DFT results

According to DFT (PBE), a SnGe2Se2Te(11-20) slab (P3m1, trigonal) (6.2 Å film) has an IP of 4.86 eV.

According to PET-OMat-S (machine-learned potential), the (11-20) surface of InGaS3 (R3c) (6.4 Å film) has a surface energy of 0.22 J m⁻².

At the hybrid DFT (HSE06) level, NiO (Fm-3m, cubic) (remark: not the ground state) shows a largest single-site spin moment (m_max) of 1.743 μ_B. In experiments on it, the ordered moment is 2 μB (for Ni, bulk).

At the DFT (PBE) level, an ordered Hf0.5Ti0.5O2(100) slab (Pmma, orthorhombic) (5.9 Å film) shows an average nearest-neighbour interatomic distance of 1.919 angstrom, a slab thickness between the outermost nuclei of 4.804 angstrom and a shortest interatomic distance d_min of 1.766 angstrom.

At the PBE+D4 level, LaB6 (Pm-3m, cubic) shows an average DOS within approximately ±0.4 eV of the Fermi level of 0.129 states/eV per atom.

According to PET-OMat-S (machine-learned potential), anosovite-type Ta3N5 has a V/N of 13.0 Å^3/atom. Experimentally, it has a volume of 12.73 Å³/atom (diffraction).

At the hybrid DFT (HSE06) level, a rutile TiO2(110) slab (12.9 Å film) shows a calculated band-gap energy of 3.72 eV. In experiments on bulk TiO2 (rutile, P42/mnm), the band gap is 3.1 eV (nominal reported gap).

According to DFT (PBE), WSi3C4 (P3m1, trigonal) (remark: without LO-TO splitting) has a top zone-centre optical mode of 818 cm-1.

According to PBE+D3(BJ), the P_Se defect in 1T-HfSe2 (P-3m1, trigonal) (5.56% P) has a calculated largest energy gap near the Fermi level of 0.255 eV and a calculated ε(lowest unoccupied) − ε(highest occupied) of 0.000 eV. In experiments on undoped HfSe2 (P-3m1), the band gap is 1.1 eV.

According to DFT (PBEsol), the neutral V_N defect in BN (Cmc21, orthorhombic) (under -3% of biaxial strain in the (10-10) plane, 32-atom cell, N-rich) has a defect formation energy of 7.63 eV.

According to PW91, Bi substituting for Zr in HfZrO4 (P-4m2) (1 in 4) has a net spin magnetisation per cell of 1 μ_B and a largest single-site spin moment (m_max) of 0.160 μ_B.

At the PET-OMat-S (machine-learned potential) level, a TaSiAs(100) slab (P4/nmm, tetragonal) (10.4 Å film) shows a surface energy of 1.93 J m⁻².

According to DFT (PBE), the neutral Mg_i defect in ordered Mg0.4Zn0.6O (R3m, rhombohedral) (30-atom cell) has a maximum host-atom displacement of 0.820 angstrom.

According to SevenNet-l3i5+D3(BJ) (machine-learned potential), the neutral Cu_i defect in Pb2ScNbO6 (Amm2, orthorhombic) (30-atom cell, from the pure elements) has a defect formation energy of 2.08 eV.

At the MACE-MPA-0 (machine-learned potential) level, InAlO3 (R3m, rhombohedral) shows a Voigt–Reuss–Hill shear modulus of 83.66 GPa, a Young's modulus (Voigt–Reuss–Hill average) of 217.0 GPa, an elastic modulus C11 of 273.9 GPa, an elastic modulus C12 of 142.8 GPa, an elastic modulus C13 of 116.7 GPa and an elastic modulus C33 of 305.5 GPa.

According to HSE06@PBE, a two-dimensional crystal of ordered SnS0.25Se0.5Te0.25 (Pm, monoclinic) (1 layer) (remark: doubtful) has an electron affinity of 3.47 eV.

At the HSE06@PBE level, a CdAs(010) slab (Pbca, orthorhombic) (7.8 Å film) shows a calculated lowest direct band-gap energy E_dir of 1.264 eV.

According to PBE+rVV10L, a Ta(001) slab (Pm-3n, cubic) (3.3 Å film) has an average DOS within approximately ±0.2 eV of the Fermi level of 1.878 states/eV per atom.

At the DFT (r2SCAN) level, Hg substituting for Au in RbAu (Pm-3m) (1 in 16) (remark: doubtful) shows a substitution energy E_sub of -0.02 eV.

At the PBE+D3(BJ) level, a two-dimensional crystal of GeS2 (P42/nmc, tetragonal) (2 layers) shows an average nearest-neighbour interatomic distance of 2.253 angstrom, a distance between the outermost atomic planes of 8.317 angstrom and an average layer-to-layer distance of 5.454 angstrom.

At the DFT (LDA) level, the neutral S_i defect in GeSSe (P3m1, trigonal) (24-atom cell) (remark: doubtful) shows an average DOS within approximately ±0.4 eV of the Fermi level of 0.249 states/eV per atom.

At the DFT (LDA) level, a two-dimensional crystal of ordered In0.5Ga0.5S0.5Se0.5 (R3m, rhombohedral) (1 layer) (remark: doubtful) shows an IP of 6.53 eV.

According to PBE+D3(BJ), the neutral V_Nb defect in ordered Ta0.5Nb0.5SSe (P-6m2, hexagonal) (24-atom cell) has an average DOS within approximately ±0.4 eV of the Fermi level of 0.631 states/eV per atom.

At the HSE06@PBE level, a sheet of MoSeTe (P3m1) (2 layers) shows a calculated lowest direct band-gap energy E_dir of 1.855 eV.

At the DFT (r2SCAN) level, Hg2AsI (R3m, rhombohedral) shows an average DOS within approximately ±0.4 eV of the Fermi level of 0.081 states/eV per atom.

At the DFT (PBE) level, a two-dimensional crystal of alpha-SnSe (Pnma, orthorhombic) (1 layer) shows an electron affinity of 3.41 eV. In experiments on SnSe (orthorhombic (GeS-type, Pnma)), the electron affinity is 4.03 eV ((100) face, photoemission plus optical absorption).

At the DFT (PBE) level, a PtNiGe2(010) slab (Pmc21, orthorhombic) (18.2 Å film) shows an average nearest-neighbour interatomic distance of 2.423 angstrom, a slab thickness between the outermost nuclei of 16.75 angstrom and a shortest interatomic distance d_min of 2.392 angstrom.

At the PBE+D3(BJ) level, the neutral V_Sn defect in beta-Sn3N4 (28-atom cell, N-rich) (remark: doubtful: it includes the strain energy of another functional's geometry) shows a defect formation energy of 8.65 eV.

At the hybrid DFT (HSE06) level, the (11-20) surface of GaAlAs2 (P3m1) (4.0 Å film) shows an IP of 6.09 eV.

According to PBE0, the (110) surface of CsLiCrO4 (F-43m) (11.6 Å film) (remark: doubtful) has a calculated band-gap energy of 4.56 eV.

At the DFT (LDA) level, the neutral V_N defect in willemite-II Si3N4 (28-atom cell) shows a net spin magnetisation per cell of 1 μ_B and a largest single-site spin moment (m_max) of 0.045 μ_B.

At the HSE06@PBE level, ordered In0.5Al0.375Ga0.125P0.5As0.5 (P1, triclinic) shows a calculated band-gap energy of 1.74 eV.